Computed values

Task: estimate the DFT-r2SCAN result for CuAl2-type Ta2Ni [I4/mcm].
Answer: heat of formation -0.25 eV per atom

Q: What does r2SCAN+rVV10 give for As4Cs2P3Tl [Cc]?
A: The heat of formation is -0.31 eV per atom.

Q: What does DFT-HSE06 give for Ir3RhS6 [R3]?
A: The heat of formation is -0.62 eV per atom.

Q: What does DFT-r2SCAN give for AsGaInP [I212121]?
A: The heat of formation is -0.42 eV per atom.

Task: estimate the DFT-r2SCAN result for AlAuCuGaTe4 [I-4].
Answer: heat of formation -0.34 eV per atom

Task: estimate the DFT-r2SCAN result for B8Ta3 [P6/mmm].
Answer: heat of formation -0.58 eV per atom

Q: What does r2SCAN+rVV10 give for Ga4P4SZn [Imm2]?
A: The heat of formation is -0.58 eV per atom.

Q: What does DFT-HSE06 give for MgMnO6Te [P312]?
A: The heat of formation is -1.64 eV per atom.

Q: What does DFT-HSE06 give for B3Ba4C9Mg2N9O15 [R3]?
A: The heat of formation is -1.62 eV per atom.

Task: estimate the DFT-r2SCAN result for CuGePa [P63/mmc].
Answer: heat of formation -0.41 eV per atom

Task: estimate the DFT-r2SCAN result for LiSi [I41/a].
Answer: heat of formation -0.21 eV per atom
Experiment gives it a formation enthalpy of -36.61 kJ/mol (powder, 298 K).

Task: estimate the DFT-r2SCAN result for Ga2LaNi [Cmcm].
Answer: heat of formation -0.65 eV per atom